DFT results

Crystal; Space group; Case; Theory; Remark; Result; expt.
BiInF6; R-3; -; PBEsol; -; "shear modulus (Hill average) 12.69 GPa; Young's modulus (Hill average) 24.94 GPa; elastic constant C11 22.78 GPa; elastic constant C12 -10.74 GPa; elastic constant C13 8.33 GPa"; -
Zr3C; Immm; -; HSE06; -; energy of formation -0.50 eV/atom; -
Eu2BiSb2; Immm; -; HSE06; -; lowest optical phonon at the zone centre (negative if imaginary) 46.81 cm⁻¹; -
Sc4PdNi2Cu; R-3m; +1.5% shear strain between [0001] and [1-100]; PBEsol; -; "density of states within about 0.2 eV of the Fermi level 0.658 states/eV per atom; energy relative to the unstrained cell 0.549 meV/atom; shear stress 0.721 GPa"; -
In3AlN3Sb; Cm; -; r2SCAN; without LO-TO splitting; top optical phonon 630 cm-1; -
Rb2WOCl5; I4mm; +0.75% uniaxial strain along [001]; r2SCAN; -; mean transverse strain -0.220 %; -
Mg2Hg4SeS5; Cm; -; SOGGA; -; energy of formation -0.53 eV/atom; -
TlNbO4; Pnc2; -; AK13; -; "mean electronic relative permittivity 5.711; long-wavelength refractive index (mean over directions) 2.390"; -
GeSi8C; R3m; -; GFN1-xTB (tight binding); -; volume 20.0 Å³/atom; -
Sr2HfTe4; Pbam; -; r²SCAN+D3(BJ); doubtful; "mean electronic relative permittivity 7.823; long-wavelength refractive index (mean over directions) 2.797"; -
CdPtAgAu5; Immm; -; r2SCAN; -; mean distance from Cd to its 12 nearest neighbours 2.907 Å; -
Co4Al4SiGe; C2/m; -; N12; -; energy of formation -0.58 eV/atom; -
CaZr2Ni2; I4/mmm; -; r2SCAN; without LO-TO splitting; top optical phonon 260 cm-1; -
PrMn2Si2; I4/mmm; -; PBEsol+SOC; -; net moment 1.00 μB/atom; -
Rb2ZnF6; Fm-3m; -; r2SCAN; doubtful: a missing or small moment may come from starting with too little spin, or none; density of states within about 0.2 eV of the Fermi level 1.049 states/eV per atom; -
CsRbK2Zn2O4; Amm2; -; PBEsol; -; "mean electronic relative permittivity 3.034; long-wavelength refractive index (mean over directions) 1.742"; -
Al2Sn2Se3S; Fmm2; -4.5% uniaxial strain along [010]; LDA; -; "density of states within about 0.2 eV of the Fermi level 0.221 states/eV per atom; energy relative to the unstrained cell 7.161 meV/atom; uniaxial stress, positive in tension -2.328 GPa"; -
Cd3MgS3Te; P3m1; -; PBEsol; -; volume 26.3 Å³/atom; -
NiAs-type titanium monoselenide; P6_3/mmc; +1% biaxial strain in the (11-20) plane; HISS; -; lowest optical phonon at the zone centre (negative if imaginary) 176.1 cm⁻¹; -
Ba6Sr2MgCa3; Imm2; +1.5% uniaxial strain along [100]; r2SCAN; -; volume 53.0 Å³/atom; -
NbMo5Ir2; P-4m2; -; r2SCAN; -; "lattice constant a 4.994 Å; lattice constant c 5.003 Å; density 12.74 g/cm³; mean distance to the nearest neighbour 2.567 Å"; -
rock salt strontium oxide; Fm-3m; -; sX-LDA; "doubtful: the cell isn't fully relaxed; without LO-TO splitting"; top optical phonon 239 cm-1; highest zone-centre phonon 224 cm⁻¹
Ga2S2Se; Cc; -3% biaxial strain in the (001) plane; PBEsol; -; volume 21.5 Å³/atom; -
germanium telluride (GeTe); P3m1; -; r²SCAN+rVV10; -; volume 30.9 Å³/atom; GeTe (Fm-3m): volume 27.16 Å³/atom (diffraction)